Simulation summary

formula, symmetry, case, expt., functional, formation energy [eV/atom]
ScGaHfO5, No. 11, -, -, DFT-r2SCAN, -3.25
GeTe, No. 166, spin-paired calculation, "GeTe (R3m): formation enthalpy = -49.5 kJ/mol, or -0.2565 eV/atom (powder, 298 K)", r2SCAN+rVV10, -0.07
In2Ge, No. 164, -, -, DFT-PBEsol, 0.05
Cu2NiO3, Cmmm, -, -, r2SCAN+U, -0.68
Ba3Nb2Mo2O12, No. 40, -, -, DFT-PBEsol, -2.71
SrLuCuTe3, No. 63, -, -, r2SCAN+rVV10, -1.36
InTiWN2, No. 63, -, -, DFT-r2SCAN, -0.91
alpha-CaAlF5, -, -, -, DFT-r2SCAN, -4.03
Ta4SnAs5, No. 166, -, -, r2SCAN+rVV10, -0.36
K2Se2O7, No. 5, -, -, DFT-r2SCAN, -1.17
ε-FeSi, No. 198, -, "formation enthalpy = -78.8 kJ/mol, or -0.408 eV/atom (298.15 K)", DFT-r2SCAN, -0.28
VFeSn, No. 8, -, -, DFT-r2SCAN, 0.16
Mn3OsIr8B4, No. 160, -, -, DFT-r2SCAN, -0.25
V6NiGe, No. 200, -, -, DFT-r2SCAN, -0.24
MnCoNi5Al3, R3m, -, -, DFT-r2SCAN, -0.45
Ti2SiS5, P-1, -, -, r2SCAN+rVV10, -1.26
LiAlCl4, I-4, -, -, DFT-r2SCAN, -1.91
NiNb2N4, No. 91, -, -, DFT-r2SCAN, -0.72
SrPrCuSe3, No. 62, -, -, r2SCAN+rVV10, -1.78
AlMo2(BO3)3, P-3, -, -, r2SCAN+U, -2.60
GeSe2, No. 137, -, "GeSe2 (phase not stated): formation enthalpy = -93.2 kJ/mol (single crystal, 298.15 K, mean of two discrepant calorimetric methods, uncertainty 12 kJ/mol, fluorine combustion)", r2SCAN+rVV10, -0.27
In3C2F, Pm, -, -, DFT-r2SCAN, -0.59
Ba2SnO3, No. 14, -, -, DFT-r2SCAN, -2.46
Pt2O3, No. 36, -, -, DFT-r2SCAN, -0.53